When SiSn in P63mc (+1% biaxial strain in the (0001) plane) is calculated with CHGNet 0.3.0 (machine-learned potential) (remark: without LO-TO splitting), the top optical phonon is 314 cm⁻¹.
When Mg$_{3}$SiGe$_{2}$N$_{6}$ in C2/m, #12 is calculated with r2SCAN, the volume is 9.1 Å³ per atom.
We ran LDA on Sb$_{2}$Se$_{2}$Te in R$\bar{3}$m, #166 (+2% biaxial strain in the (0001) plane) and found that its energy relative to the unstrained cell is 5.511 meV/atom and its mean in-plane stress, positive in tension is 1.648 GPa.
When a two-dimensional structure of indium(II) selenide (InSe) is calculated with r2SCAN, the ionization potential is 6.22 eV.
We ran PET-MAD-S 1.6 (machine-learned potential) on titanium(IV) oxide (TiO$_{2}$) in P3$_{2}$21, #154 and found that its shear modulus (Hill average) is 15.12 GPa, its Young's modulus (Hill average) is 42.51 GPa, its energy relative to the C2/c structure is 9.08 meV/atom, its Poisson's ratio (Hill average) is 0.406, its longitudinal speed of sound in a polycrystal is 6.530 km/s and its transverse speed of sound in a polycrystal is 2.599 km/s. As measured, TiO2 (phase not stated) has a shear modulus of 112 GPa and a Poisson's ratio of 0.28 (polycrystal, 298 K). As measured, TiO2 (rutile, P42/mnm) has a longitudinal speed of sound of 9.15 km/s (polycrystal) and a transverse speed of sound of 5.04 km/s. As measured, TiO2 (tetragonal) has a Young's modulus of 283 GPa.
We ran PBE on Al3P2As in P3m1 (-3.6% uniaxial strain along [0001], other dimensions held) and found that its computed band gap is 1.27 eV.
We ran r²SCAN+D3(BJ) on Ti$_{2}$Sn$_{2}$S$_{5}$Se$_{3}$ in Pm, #6 (-0.8% uniaxial strain along [100]) (remark: doubtful: the average over energy may be far from the value at the Fermi level itself, and can even change the other way) and found that its density of states within about 0.4 eV of the Fermi level is 0.198 states/eV per atom.
When MnPSe3 in R-3 is calculated with rev-vdW-DF2 (remark: not the ground state), the density is 4.754 g/cm³, the mean distance to the nearest neighbour is 2.326 Å, the lattice constant a is 6.308 Å, the lattice constant c is 19.63 Å and the mean distance from the Mn site to its 6 nearest neighbours is 2.662 Å. Experiment gives it a = 6.38, c = 20.023 Å (295 K, powder X-ray diffraction).
When HfSnSi$_{2}$O$_{8}$ in I$\bar{4}$m2, #119 is calculated with PBE, the energy of formation is -2.56 eV per atom.
We ran HSE06@PBE on LuGa$_{2}$AlO$_{6}$ in Cm, #8 and found that its computed band gap is 4.42 eV.
When distrontium nitride (Sr$_{2}$N) in R$\bar{3}$m, #166 (+1.6% uniaxial strain along [0001]) is calculated with PBEsol, the mean transverse strain is -0.063 %.
We ran PBE on MgGePBi in R3m, #160 and found that its mean Fermi velocity is 7.568 10⁵ m/s.
When AuAg$_{2}$Sn$_{2}$ in Aea2, #41 is calculated with PBEsol, the volume is 21.3 Å³ per atom.
We ran PBEsol on In$_{2}$GaAlP$_{4}$ in Cm, #8 and found that its lowest optical phonon at the zone centre (negative if imaginary) is 56.07 cm⁻¹.
We ran MS2 on wurtzite gallium monoarsenide in P6$_{3}$mc, #186 (+3.6% uniaxial strain along [0001], other dimensions held) (remark: without LO-TO splitting) and found that its top optical phonon is 266 cm⁻¹. Experimentally, GaAs (P63mc) has a highest zone-centre phonon of 267 cm⁻¹ (nanostructure, Raman scattering at room temperature).
We ran HSE06 on a two-dimensional structure of Sb$_{2}$SeTe$_{2}$ and found that its computed band gap is 1.10 eV.
We ran MACE-MPA-0 (machine-learned potential) on ordered AlAs$_{0.5}$Sb$_{0.5}$ in R3m, #160 and found that its volume is 26.4 Å³ per atom.
We ran LDA on manganese(II) chromite (MnCr$_{2}$O$_{4}$) in I4$_{1}$md, #109 and found that its energy of formation is -1.98 eV per atom.
When HfMoSi$_{4}$ in Cmme, #67 is calculated with optB88-vdW, the energy of formation is -0.26 eV per atom.
We ran HSE06@PBE on LiNbO3-type lithium metatantalate and found that its computed smallest direct gap is 5.677 eV. In experiments on it, the smallest direct gap is 4.9 eV (298 K).
We ran LDA on Ba$_{2}$ZrTiO$_{6}$ in Fm$\bar{3}$m, #225 (+1.5% biaxial strain in the (001) plane, other dimensions held) and found that its mean electron mass is 0.57 electron masses.
We ran r2SCAN on Zr$_{7}$NiSi$_{8}$ in Pm, #6 and found that its density is 5.543 g/cm³, its mean distance to the nearest neighbour is 2.557 Å, its lattice constant a is 6.897 Å, its lattice constant b is 3.750 Å, its lattice constant c is 10.68 Å and its β of the conventional cell is 90.33 °.
When seifertite (silicon(IV) oxide) in Pbcn, #60 is calculated with HSE06, the computed smallest direct gap is 7.844 eV. As measured, SiO2 (P42/mnm) has an optical gap of 8.75 eV (single crystal, 290 K, optical absorption threshold).
We ran PBE on CoPd3Si4 in Pm and found that its volume is 14.2 Å³ per atom.
When La$_{2}$MnFeO$_{6}$ in R$\bar{3}$, #148 (+2% uniaxial strain along [0001]) is calculated with PET-OMat-S (machine-learned potential) (remark: not the ground state), the volume is 12.6 Å³ per atom.
When MgCd$_{3}$Zn$_{2}$Te$_{6}$ in P3m1, #156 (-2% biaxial strain in the (0001) plane) is calculated with PBEsol, the lattice constant a is 4.383 Å, the lattice constant c is 22.48 Å, the density is 5.585 g/cm³, the mean distance to the nearest neighbour is 2.708 Å, the shortest distance from Cd to its first shell of neighbours is 2.763 Å and the longest distance from Cd to its first shell of neighbours is 2.789 Å.
We ran PBE on ZrTiPd$_{2}$Sn$_{2}$ in P$\bar{4}$m2, #115 and found that its bulk modulus is 118 GPa.
We ran PBE on SnSi$_{2}$Ge$_{3}$ in Cm, #8 and found that its volume is 24.4 Å³ per atom.
When indium(II) telluride-I (at 8 GPa) is calculated with PBE (remark: doubtful: the k-mesh, or the interpolation on it, may be too coarse), the change in volume is -21.07 %.
We ran LDA on PbSnSSe in Amm2 and found that its hole mass (harmonic mean over directions) is 0.130 m_e.
We ran EAM (force field) on CoCuAl in Imma, #74 (at 12 GPa) and found that its volume is 12.6 Å³ per atom.
When yttrium orthoniobate (YNbO$_{4}$) in P2/c, #13 (started as Pc) is calculated with WC (remark: doubtful: it includes the strain energy of another functional's geometry), the energy of formation is -3.26 eV per atom.